Calculated properties

* CsBa2Cr2F11 (I4/mmm): r2SCAN+U average self-force constant of Cs 27 N/m, average self-force constant of Ba 95 N/m, average self-force constant of Cr 481 N/m, average self-force constant of F 116 N/m
* orthorhombic tin monosulfide (Pnma): r2SCAN+rVV10 pressure shift rate of the highest-frequency vibrational mode 0.5 cm-1/GPa, mode Grüneisen parameter γ of the highest optical phonon 0.05, minimum of −∂ln ω_i/∂ln V over modes with ω_i ≥ 50 cm-1 -0.84, K_0 31 GPa; vs lab value: bulk modulus = 38.68 GPa (polycrystal, 97% dense, ultrasonic speeds)
* Cr2ZrS4 (C2/m): DFT (r2SCAN) single-axis rms displacement u_rms (Cr, 0 K) 0.043 angstrom, single-axis rms displacement u_rms (Zr, 0 K) 0.038 angstrom, single-axis rms displacement u_rms (S, 0 K) 0.049 angstrom
* HfMoO4 (C2/m): hybrid DFT (HSE06) electronic contribution to the dielectric constant 5.34, RI 2.31, optical birefringence 0.417, reflectance in the transparent region below the gap 0.157, electronic polarizability 10.3 Å³ per formula unit
* InCr(BF4)F2 (P1): r2SCAN+U E_above_hull 92 meV/atom, ρ_calc 3.28 g cm⁻³
* Li3BP2O8 (P-1): DFT (r2SCAN) vib. free energy (50 K) 101 meV/atom, vib. free energy (100 K) 101 meV/atom, vib. free energy (200 K) 95 meV/atom, vib. free energy (298 K) 85 meV/atom, vib. free energy (600 K) 22 meV/atom, vib. free energy (1000 K) -110 meV/atom
* Ba4Ga4SnSe12 (P-421c): r2SCAN+rVV10 rms thermal displacement of Ba atoms parallel to c at 298 K 0.115 angstrom, rms displacement of Ba perpendicular to c at 298 K 0.129 angstrom, rms thermal displacement of Ga atoms parallel to c at 298 K 0.102 angstrom, rms displacement of Ga perpendicular to c at 298 K 0.114 angstrom, rms thermal displacement of Sn atoms parallel to c at 298 K 0.106 angstrom, rms displacement of Sn perpendicular to c at 298 K 0.113 angstrom
* C54 RuAl2, Al 2p XPS peak, reference: aluminium, in space group 225: DFT (r2SCAN) BE relative to the VBM 72.56 eV, core-electron binding energy shift (ΔCEBE) -0.14 eV, ΔBE (initial-state contribution) -0.63 eV, screening contribution to ΔE_B 0.49 eV
* AlVO3 (P-1): r2SCAN+U and HSE06 position of the strongest infrared absorption band 504 1/cm, maximum IR mode intensity 772 km/mol, total IR intensity 4942 km/mol, max. polar LO freq. 824 1/cm
* Sr4CrMoO8 (C2/m): r2SCAN+U E_above_hull 0.0 meV/atom, ρ_calc 5.44 g cm⁻³
* Sr2ScTaS6 (P21/c), n-type carriers: HSE06+SOC thermopower at 900 K for a doping level of 1e+18 cm⁻³ -698 uV/K, thermopower at 900 K for a doping level of 1e+19 cm⁻³ -500 uV/K, thermopower at 900 K for a doping level of 1e+20 cm⁻³ -304 uV/K, thermopower at 900 K for a doping level of 1e+21 cm⁻³ -119 uV/K
* W2MoTe6 (P3m1): r2SCAN and r2SCAN+rVV10 max. electro-optic FOM (n³r) 6.41 pm/V, largest n³r divided by the dielectric constant along the field 0.93 pm/V